Simulation summary

Calculations on 2H-CuAlO2 (P63/mmc) (at 15 GPa) with PBE+D3 yield a mean atomic volume of 9 Å^3/atom. Measurements on CuAlO2 (P63/mmc) at ambient pressure find a volume of 9.99 Å³/atom (diffraction).

Calculations on C40 TaGe2 with r²SCAN yield a mean atomic volume of 16 Å^3/atom. Measurements on it find a volume of 15.79 Å³/atom (diffraction).

Calculations on PtPd2NiSi4 (Pm) with SevenNet-0 (machine-learned potential) yield a mean atomic volume of 15 Å^3/atom.

With PET-MAD-S 1.6+D3(BJ) (machine-learned potential), we obtain for ordered Cd0.5Hg0.5Te (#156) (remark: without LO-TO splitting) a highest Γ-point phonon frequency of 147 1/cm.

Calculations on orthorhombic tridymite (SiO2) (#20) (ε_biax = -2% in the (001) plane) with BKS (force field) yield a mean atomic volume of 14 Å^3/atom. When unstrained SiO2 (C2221) is measured, the volume is 15.08 Å³/atom (diffraction).

With MACE-MPA-0 (machine-learned potential), we obtain for ordered Sn0.2Si0.8C (#160) an E_f of 0.0 eV/atom.

Calculations on ZrN (#225) (9 GPa) with GGA-PBEsol (remark: without LO-TO splitting) yield a highest Γ-point phonon frequency of 531 1/cm.

With r²SCAN, we obtain for ordered Sn0.5Si0.5O2 (#3) (ε_biax = +1.6% in the (010) plane) a me* of 0.49 m_0.

Calculations on MoWO5 (#38) with r²SCAN yield an E_f of -2.1 eV/atom.

Calculations on C15 CaPd2 with revTPSS yield a DOS near EF (about ±0.2 eV) of 0.571 states/eV per atom.

With PET-OMat-S (machine-learned potential), we obtain for NaLuS2 (#166) (shear strain of +2.4% between the [1-100] and [11-20] directions) a minimum optical phonon frequency ω_min at the Γ point (imaginary modes negative) of 110.1 1/cm.

With r²SCAN, we obtain for GaB3P4 (#8) a me* of 0.33 m_0.

With HSE06@PBE, we obtain for cristobalite-type BAsO4 (#82) ((110) biaxial strain, ε∥ = +3%, ε⊥ = 0) a calculated minimum direct band gap of 6.752 eV.

With HSEsol, we obtain for Si6Ge5C (Cm) a calculated minimum direct band gap of 0.966 eV.

With PBE+SOC, we obtain for a nanosheet of SnSb2Te4 (-0.8% in-plane biaxial strain) a CBM depth below vacuum of 4.4 eV.

Calculations on CsInCl4 (#137) (2 GPa) with LAK yield a calculated minimum direct band gap of 4.478 eV.

Calculations on wurtzite GaP (P63mc) (-0.8% biaxial strain in the (10-10) plane) with GW (G0W0 from PBE) yield a calculated minimum direct band gap of 1.962 eV. Measurements on GaP (P63mc) find a band gap of 2.19 eV (nanostructure, film, 10 K, photoluminescence excitation).

Calculations on HfZr (Pm-3m) with GGA-PBE yield a density of 9.933 g/cm³, an average nearest-neighbor distance of 3.082 Å, an a-axis lattice constant of 3.559 Å and a min. NN distance for Zr of 3.082 Å.

With AM05, we obtain for ZrTiGe2 (Amm2) (+1% biaxial strain in the (001) plane) a DOS near EF (about ±0.2 eV) of 0.450 states/eV per atom.

Calculations on Zn2GeTe3 (#156) with rev-vdW-DF2 yield a density of 5.120 g/cm³, an average nearest-neighbor distance of 2.691 Å, an a-axis lattice constant of 4.328 Å, a unit-cell parameter c of 11.72 Å and a mean radius of the first coordination shell around the tellurium site of 2.715 Å.

With GGA-PBE, we obtain for ordered Ge0.5Si2.5N4 (#82) (ε_biax = +1% in the (110) plane) a mean atomic volume of 10 Å^3/atom.

Calculations on BaSrZr2O6 (#225) with rSCAN yield a me* of 0.50 m_0.

Calculations on a nanosheet of VPBr with LDA yield a calculated energy band gap of 0.0 eV.

Calculations on SnCdZn4O6 (#8) with SevenNet-l3i5 (machine-learned potential) yield a mean atomic volume of 14 Å^3/atom.